Calculated properties

According to DFT (PBE), the (001) surface of HfNi₄As₂ (hafnium nickel arsenide) in P4₂/mnm, No. 136 (9.4 Å film) has a work function of 4.53 eV. According to DFT (PBEsol), scheelite-type hafnium germanate has a volume of 10.3 Å³ per atom. Experimentally, HfGeO4 (I41/a) has a volume of 10.34 Å³/atom (diffraction). According to PET-MAD-S 1.6 (machine-learned potential), the (110) surface of Ta2V3CN4 in I4/mmm (6.3 Å film) has a surface energy of 1.11 J/m². According to PET-OMat-S (machine-learned potential), the point defect V_{S}× in manganese sulfide (MnS) in Cmc2₁, No. 36 (32-atom cell, S-rich) has a defect formation energy of 3.92 eV. According to PBE+rVV10L, the point defect Al_{Ni} in HfNiSi₂ (hafnium nickel silicide) in Pmn2₁, No. 31 (25% Al) has a density of states within about 0.4 eV of the Fermi level of 0.431 states/eV per atom. According to DFT (PBE), the point defect V_{In}× in CuAu-I ordered InGaAs₂ in P4̄m2, No. 115 (32-atom cell) (remark: doubtful: the moment doesn't fit the electron count, so bands are partly filled on this k-mesh) has a net spin moment of the cell of 0.773 μB and a largest spin moment on one atom of 0.105 μB. At the TPSS level, the point defect V_{O}× (site 2 of 6) in InGa₃O₆ (indium gallium oxide) in Cm, No. 8 (30-atom cell, from the pure elements) (remark: doubtful: it includes the strain energy of another functional's geometry) shows a defect formation energy of 3.93 eV. According to PET-OMat-S (machine-learned potential), the point defect Ga_{Al}× (site 2 of 2) in GaAl₂Sb₃ (gallium aluminum antimonide) in P3m1, No. 156 (24-atom cell, from the pure elements) has a defect formation energy of 0.02 eV. According to PBE0@PBE, the (112̄0) surface of magnesium phosphide (Mg₃P₂) in P3̄m1, No. 164 (10.3 Å film) has a theoretical band gap of 2.15 eV. When bulk Mg3P2 (Ia-3) is measured, the band gap is 1.6 eV (approximate value). According to DFT (PBEsol), In₅PAs₄(112̄0) surface in R3m, No. 160 (6.4 Å film) has an electron affinity of 4.57 eV. According to TPSS, sodium chloride (NaCl) has a theoretical band gap of 5.38 eV. Measurements on it find a band gap of 8.5 eV (NaCl type). At the PET-OMAD-S (machine-learned potential) level, Zn₂STe(112̄0) surface in R3m, No. 160 (8.1 Å film) shows a surface energy of 0.25 J/m².